DFT results

MnNi2Pt in P4/mmm, #123; r²SCAN with spin-orbit coupling in second variation; magnetocrystalline anisotropy constant K (r2SCAN) -0.64 MJ/m³; r2SCAN MAE per magnetic atom -0.067 meV; orbital contribution μ_L to the moment of the most magnetic atom in r²SCAN 0.010 μ_B
Ni2GaAl in Fm-3m; DFT-r2SCAN; net magnetization 0.00 μ_B/atom
Au2Bi2U in P63/mmc, #194; DFT-r2SCAN; calculated density 12.33 g/cm3; cohesive energy 3.59 eV atom⁻¹; DOS at the Fermi level 0.756 per eV per atom
AcSnN in C2/m; r²SCAN+rVV10; formation energy per atom -0.90 eV atom⁻¹
FeNbTe2 in P21/c, #14; r²SCAN+rVV10; atomic volume 23.8 Å³/atom; vs experiment: volume 22.91 Å³/atom (293 K, diffraction)
O5OsSr2 in C2/c, #15; DFT-r2SCAN; computed direct gap E_g^dir 0.57 eV
Ag2Cu7O8 in P2/m, #10; DFT-r2SCAN; calculated density 5.96 g/cm3; energy relative to competing phases 57 meV atom⁻¹; cohesive energy 3.88 eV atom⁻¹; DOS at the Fermi level 0.18 per eV per atom
Li3NbO4 in Pmn21, #31; DFT-HSE06; net magnetization 0.00 μ_B/atom